First-principles data

crystal; symmetry; case; functional; remark; result; experimental value
Zr4MnRh3(110) slab; P4/mmm, No. 123; thickness t = 6.8 Å; r2SCAN; -; net spin moment 0.3 Bohr magnetons per atom; -
Pb4SnSe5; Immm, No. 71; -; PET-OMat-S (machine-learned potential); without LO-TO splitting; highest optical phonon frequency at Γ 140 cm⁻¹; Pb0.8Sn0.2Se (alloy, Fm-3m): highest zone-centre phonon 49 cm⁻¹ (film, 300 K, infrared reflectance)
Sc8BiSbTe6; Fmm2, No. 42; -; PBEsol; -; bulk modulus 69 GPa; -
Al2O3; Pm, No. 6; Hg replacing Al (site 6 of 6), on 1 of 12 sublattice sites; r2SCAN; -; "lattice parameter a 7.442 angstrom; unit-cell parameter b 3.145 angstrom; unit-cell parameter c 7.516 angstrom; average bond length at the dopant site (6 nearest neighbors) 2.212 angstrom; change in cell volume per atom 5.814 %"; -
MgZnSnO4; Imma, No. 74; -; AM05; doubtful; directionally averaged hole effective mass (harmonic mean) 1.583 mₑ; -
Zr2SbP(11-20) slab; P63/mmc, No. 194; thickness t = 5.7 Å; HSE06; doubtful: it includes the strain energy of another functional's geometry; surface energy 1.6 J/m^2; -
Ti2TaMo3(11-20) slab; P3m1, No. 156; thickness t = 4.5 Å; HSE06; -; computed electronic band gap 0.0 eV; -
CuMn4GaSe8; I-4m2; -; PBEsol; -; "mean density of states in a window of roughly ±0.4 eV centred on EF 0.654 states/eV per atom; spin polarization around the Fermi energy -4.29 %; largest local magnetic moment (spin contribution) 3.411 Bohr magnetons"; -
Ti3Te; Pm-3m; (111) surface, 11.8 Å film; PET-OMat-S (machine-learned potential); -; surface energy 1.1 J/m^2; -
Sb4Te3; R-3m, No. 166; Na replacing Sb (6-fold site), on 1 of 16 sublattice sites; HSE06; -; computed energy gap between occupied and unoccupied states 0.000 eV; -
HfZrNb2Sn2; I4mm; -; r2SCAN+SOC; -; mean density of states in a window of roughly ±0.2 eV centred on EF 0.497 states/eV per atom; -
In8Te4Se3S; P3m1, No. 156; -; MN12-SX; -; computed energy gap between occupied and unoccupied states 0.195 eV; -
Ru4Ni3(001) slab; C2/m, No. 12; thickness t = 15.2 Å; r2SCAN+rVV10; -; computed electronic band gap 0.0 eV; -
W2SSeTe2; P3m1, No. 156; neutral Se vacancy defect, 24-atom host supercell, chemical potentials taken from the elemental phases; LDA; doubtful: it includes the strain energy of another functional's geometry; ΔEf 3.9 eV; -
Ta3V; Fm-3m, No. 225; -; r2SCAN; -; computed electronic band gap 0.0 eV; -
Fe4Co3(0001) slab; R-3m, No. 166; thickness t = 17.0 Å; r2SCAN; -; electron work function 4.0 eV; -
Nb6WPt(100) slab; I4/mmm, No. 139; thickness t = 4.6 Å; HSE06; -; electron work function 4.3 eV; -
Ru4NiSi5(100) slab; C2/m, No. 12; thickness t = 17.6 Å; PBEsol; -; electron work function 4.9 eV; -
Pb6SSe2Te3; P1, No. 1; neutral interstitial F atom, 24-atom host supercell; HSE06; -; "computed largest eigenvalue gap in the neighborhood of the Fermi level 0.789 eV; computed energy gap between occupied and unoccupied states 0.000 eV"; -
Mg4La5Al(110) slab; P4/mmm, No. 123; thickness t = 5.5 Å; PBEsol; -; surface energy 0.9 J/m^2; -
ZrCoC; P-62m, No. 189; -; PBEsol; -; lowest zone-center optical phonon frequency (negative if imaginary) 147.3 cm⁻¹; -
In2S2Te; I41md, No. 109; P replacing S, on 1 of 12 sublattice sites; r2SCAN; -; "lattice parameter a 7.612 angstrom; unit-cell parameter c 11.17 angstrom; average bond length at the dopant site (3 nearest neighbors) 2.528 angstrom; change in cell volume per atom 0.418 %"; -
BaYPd2Ga2(11-20) slab; P-3m1, No. 164; thickness t = 4.5 Å; r2SCAN+SOC; doubtful: it includes the strain energy of another functional's geometry; surface energy 1.0 J/m^2; -
Mg3Ga2Al; -; (010) film, about 7 Å thick ({001} on the underlying tetragonal axes), with Ag for the outermost Mg; HSE06; -; mean density of states in a window of roughly ±0.2 eV centred on EF 0.389 states/eV per atom; -
Mo3WO8F8; Imm2, No. 44; -; PET-OMAD-S (machine-learned potential); doubtful: it includes the strain energy of another functional's geometry; mixing enthalpy with respect to Cmcm WO2F2 and Cmcm MoO2F2 2.965 meV atom⁻¹; -
HgZn3Se3Te; Pm, No. 6; -; Stillinger-Weber (force field); -; "shear modulus (VRH average) 27.48 GPa; isotropic Young's modulus in the Voigt–Reuss–Hill (VRH) scheme 72.42 GPa; ν_VRH 0.318"; -
Ca5Au4In; P4/mmm; -; PET-OMAD-S (machine-learned potential); -; ΔEf -0.7 eV atom⁻¹; -
MgY2GeO6; R-3, No. 148; -; r2SCAN+rVV10; -; computed electronic band gap 5.7 eV; -
InGa3N4; I-42m; (100) surface, 6.9 Å film; r2SCAN+rVV10; -; electron affinity 4.8 eV; -
FePTe(001) slab; P21/c, No. 14; thickness t = 13.7 Å; EV93; -; electron work function 4.2 eV; -
MnIr3; P63/mmc, No. 194; -; SevenNet-0 (machine-learned potential); not the ground state; ΔEf -0.1 eV atom⁻¹; -
IrInO4(001) slab; P21/c, No. 14; thickness t = 10.5 Å; r2SCAN; -; "mean distance to the closest neighbouring atom 1.947 angstrom; slab thickness d between the centres of the outermost atoms 9.602 angstrom; shortest interatomic contact 1.831 angstrom"; -